| Crystal | Symmetry | System | Method | Remark | Result | observed |
|---|---|---|---|---|---|---|
| Ti4InAlO2 | P-6m2 | +0.8% biaxial strain in the (10-10) plane | PBE | - | c 14.32 Å; calculated density 5.452 g/cm³; mean NN distance 2.329 Å; shortest In–neighbor distance in the first coordination shell 2.973 Å; longest In bond length in the first coordination shell 3.016 Å; perpendicular strain ε_⊥ along the (10-10) normal -0.591 % | - |
| As3GaIn4P2 | #44 | +3% isotropic strain within the (100) plane | PBEsol | - | strain energy E_s 17.37 meV per atom; ⟨σ_∥⟩ (tension positive) 3.402 GPa | - |
| AsIn4P2Sb | #25 | - | PET-OMAD-S (machine-learned potential) | - | V/N 28.2 Å^3/atom | - |
| potassium magnesium tin fluoride (K2MgSnF6) | #12 | - | PBE | - | calculated density 3.428 g/cm³; mean NN distance 2.284 Å; a-axis length 11.83 Å; lattice parameter b 3.353 Å; c 8.187 Å; interaxial angle β in the conventional cell 91.04 deg | - |
| CaCdHg6S8 | P-42m | - | MACE-MPA-0 (machine-learned potential) | - | lowest optical phonon frequency at Γ (imaginary shown as negative) 20.45 cm⁻¹ | - |
| CuGeMgO6Sn | #146 | - | LDA | - | N(E) within ~0.2 eV of E_F 0.405 states/eV per atom; spin polarization P close to the Fermi level -100 %; highest spin magnetic moment among all atomic sites 0.614 μB | - |
| cadmium(II) selenide | #154 | - | PET-OMAD-S+D3(BJ) (machine-learned potential) | doubtful | G_VRH 33.09 GPa; VRH Young's modulus 87.26 GPa; C11 121.6 GPa; C12 54.53 GPa; C13 64.31 GPa; C33 112.5 GPa | CdSe (P63mc): shear modulus = 15.3 GPa, Young's modulus = 42.17 GPa (polycrystal, 295 K, from pulse-echo speeds of sound) |
| intermetallic CrFePtNi | #25 | -0.75% isotropic strain within the (100) plane | PBEsol | - | magnetic moment 0.00 μ_B/atom | - |
| yttrium platinum cadmium phosphide (YPt2CdP) | #129 | - | PBEsol | - | a-axis length 4.365 Å; c 9.950 Å; calculated density 10.91 g/cm³; mean NN distance 2.630 Å | - |
| tungsten molybdenum silicide (WMoSi4) | #12 | - | PBE | - | N(E) within ~0.2 eV of E_F 0.085 states/eV per atom | - |
| diindium trisulfide | #166 | - | SevenNet-l3i5+D3(BJ) (machine-learned potential) | - | V/N 22.1 Å^3/atom | In2S3 (R-3c): volume = 21.83 Å³/atom (diffraction) |
| BaKNbO6Zr | #216 | +0.8% isotropic strain within the (001) plane | PBEsol | without LO-TO splitting | top zone-centre optical mode 822 cm⁻¹ | - |